Calculated properties

SevenNet-l3i5 (machine-learned potential) predicts that HfNi3 [Pmmn] (on the lattice of NbNi3) has a bulk modulus of 222 GPa. PBEsol0 predicts that RbCaSbBr6 [P312] has a calculated band gap of 4.5 eV. HSE06 gives Ga2GeSiY3 [Cm] a bulk modulus of 80 GPa. LDA+SOC predicts that SnSe3 [P4/nmm] (remark: doubtful: it relaxed to a cell whose proportions differ from the given one's by over 8%) has a volume of 23 Å³ per atom. r²SCAN predicts that the nickel zinc arsenide Ni9ZnAs2 [P4/mmm] has a density of states within about 0.4 eV of the Fermi level of 0.798 states/eV per atom, a shear modulus (Hill average) of 81.40 GPa, a Young's modulus (Hill average) of 215.4 GPa, an elastic constant C11 of 284.8 GPa, an elastic constant C12 of 162.8 GPa and an elastic constant C13 of 165.0 GPa. As measured, AgCNS (Pnnm) has a volume of 20.16 Å³/atom (diffraction). MACE-MPA-0 (machine-learned potential) predicts that orthorhombic AgCNS has a volume of 22 Å³ per atom. PET-OMAD-S (machine-learned potential) predicts that the potassium thallium barium bromide KTlBa2Br6 [R3] has a shear modulus (Hill average) of 3.26 GPa, a Young's modulus (Hill average) of 9.11 GPa, an elastic constant C11 of 23.97 GPa, an elastic constant C12 of 17.27 GPa, an elastic constant C13 of 12.82 GPa and an elastic constant C33 of 12.88 GPa. rev-vdW-DF2 gives C2HgN2 [I-42d] (sheared by +1.5% between the [110] and [001] axes) (remark: doubtful: it relaxed to a cell whose proportions differ from the given one's by over 8%) a mean electron mass of 1.06 electron masses. MACE-MPA-0 (machine-learned potential) gives LiMnOP [Pmma] a bulk modulus of 52 GPa. r²SCAN gives intermetallic Fe5Pt3 [I-4m2] (under 3 GPa pressure) a density of states within about 0.2 eV of the Fermi level of 0.712 states/eV per atom, a spin polarisation near the Fermi level of -70.71 % and a largest spin moment on one atom of 3.142 μB. WC gives WRu2Ni [P4/mmm] a density of states within about 0.2 eV of the Fermi level of 0.606 states/eV per atom and a mean Fermi velocity of 4.495 10⁵ m/s. PBEsol+DMFT predicts that the copper gallium manganese selenide CuGa4MnSe8 [R3m] has a largest lasting moment of a d shell in the paramagnet of 3.784 μB and a largest instantaneous moment of a d shell of 3.926 μB. OFR2 predicts that the nickel manganese tantalum oxide Ni2MnTaO6 [R3] has a density of states within about 0.2 eV of the Fermi level of 0.346 states/eV per atom, a spin polarisation near the Fermi level of 100 % and a largest spin moment on one atom of 3.614 μB. When ZrO2 (phase not stated) is measured, the refractive index is 2.19. HSE06+BSE predicts that the zirconium oxide ZrO2 [Pbcn] has a binding energy of the lowest direct exciton of 0.487 eV, an energy of the lowest bright exciton of 5.495 eV and a refractive index at 589 nm with excitons of 2.248. r²SCAN predicts that ordered CaTe0.75S0.25 [Pm-3m] (in the unit cell of Sr4Te3S) has a calculated smallest direct gap of 2.417 eV. LDA gives an atomically thin sheet of zinc iodide ZnI2 a mean in-plane Young's modulus of the sheet of 36.58 N/m.